With rSCAN, we obtain for the (0001) surface of C40 TaGe₂ (t_film = 6.8 Å) (remark: doubtful: it includes the strain energy of another functional's geometry) a specific surface energy of 1.88 J/m2.
With r²SCAN+rVV10, we obtain for Ca₂SnO₄ (Pbam) a K_0 of 136 GPa. In the lab, Ca2SnO4 (Pbam) shows a bulk modulus of 125 GPa (orthorhombic Pb2PtO4-type, 300 K, high-pressure synchrotron powder XRD).
Calculations on SnSSe (P6̄m2) with r²SCAN+rVV10 (remark: doubtful: it relaxed to a cell whose proportions differ from the given one's by over 8%) yield a density of electronic states g(E) within roughly 0.4 eV on either side of the Fermi level of 0.230 states/eV per atom.
With PBE, we obtain for ordered Mg₀.₂₅Cd₀.₇₅ (Pm3̄m) a density of electronic states g(E) within roughly 0.2 eV on either side of the Fermi level of 0.369 states/eV per atom and an average electron speed at the Fermi level of 11.91 10⁵ m/s.
Calculations on Mn₂FeCoPd₂Ni₁₀ (I4/mmm) with PBEsol yield an enthalpy of formation of -0.05 eV per atom.
Calculations on ordered In₀.₂Ga₀.₈As (R3m) with MACE-MPA-0 (machine-learned potential) yield an enthalpy of formation of -0.31 eV per atom.
With PBEsol, we obtain for the (001) surface of Pt₃Ag₂ (C2/m) (t_film = 4.5 Å) a work function φ of 4.51 eV.
Calculations on As substituting for Te in B2CTe (R3m) (25% As) with rev-vdW-DF2 (remark: doubtful) yield a c lattice constant of 18.28 Å.
With PW91, we obtain for the (001) surface of NiAl (P2₁3) (t_film = 6.9 Å) a density of electronic states g(E) within roughly 0.2 eV on either side of the Fermi level of 0.498 states/eV per atom.
With r²SCAN+rVV10, we obtain for ordered Na₂Se₂.₅S₀.₅ (Cm) a mean atomic volume of 23.7 Å³/atom.
With PW91, we obtain for Se substituting for Bi in InBAsBi (R3m) (25% Se) (remark: doubtful) a density of electronic states g(E) within roughly 0.4 eV on either side of the Fermi level of 0.182 states/eV per atom.
With PBE, we obtain for the (110) surface of bct Sn (I4/mmm) (t_film = 20.1 Å) (remark: doubtful) a specific surface energy of 0.38 J/m2. Experimentally, Sn (I41/amd) has a mean surface energy of 0.68 J/m² (polycrystal).
Calculations on a (001) film of TiGe2 (about 11 Å thick, with Mo for the outermost Ti) with LDA yield a density of electronic states g(E) within roughly 0.2 eV on either side of the Fermi level of 0.720 states/eV per atom.
Calculations on the (100) surface of GeSc₂Se₂Te₂ (Imm2) (t_film = 5.6 Å) with HSE06 yield an electron affinity of 3.68 eV.
With PW91, we obtain for La₂CoRuO₆ (P2₁/c) a density of electronic states g(E) within roughly 0.4 eV on either side of the Fermi level of 0.558 states/eV per atom, a near-E_F spin polarization of -84.54 % and a maximum site-projected spin moment of 2.526 μB.
With PBE, we obtain for the (110) surface of Lu2Si2O7 (C2/m) (15.9 Å film) an electron affinity of 2.47 eV.
With PBEsol, we obtain for the (101̄0) surface of PtAu (R3̄m) (t_film = 6.5 Å) a density of electronic states g(E) within roughly 0.2 eV on either side of the Fermi level of 0.980 states/eV per atom.
With PET-OMat-S (machine-learned potential), we obtain for a sodium substitutional on potassium (NaK) in KO₄Br (I4₁/a) (1 out of 4) a substitution energy of 0.68 eV.
Calculations on the (112̄0) surface of NaCrSe₂ (R3̄m) (t_film = 3.7 Å) with PBE yield a work function φ of 4.08 eV.
With PBE, we obtain for a neutral Zn vacancy (next to 3 Se and 1 Te) in Zn2SeTe (P3m1) (36-atom cell, from the pure elements) (remark: doubtful) an energy of formation of 2.24 eV.
Calculations on a phosphorus substitutional on oxygen (PO) (6-fold site) in A-La₂O₃ ((0001)-oriented, in-plane biaxial strain of +1.5%, 1 of 18 sites doped) with PBEsol yield a computed largest gap near E_F of 2.258 eV and a computed gap between the highest occupied and lowest unoccupied levels of 0.000 eV. Experiment gives undoped La2O3 (P-3m1) a band gap of 6.0 eV (indirect, approximate).
With revPBE, we obtain for Ga₆P₃Sb₂As (C2) a m_h* (harmonic average over directions) of 0.084 m₀.
Calculations on a neutral Sn vacancy (site 1 of 4) in Sn4Si4C5Ge3 (Pm) (32-atom cell, from the pure elements) with SevenNet-l3i5 (machine-learned potential) yield an energy of formation of 2.71 eV.
Calculations on Ca₂HfZrS₆ (R3) with PBE yield a modulus of rigidity (Hill average) of 26.15 GPa, a polycrystalline Young's modulus (Hill) of 69.48 GPa, a largest normal-mode wavenumber at the simulation cell's Brillouin-zone center of 346.2 cm^-1 and an enthalpy of mixing ΔH_mix from the R32 end members CaZrS₃ and CaHfS₃ of -0.199 meV atom⁻¹.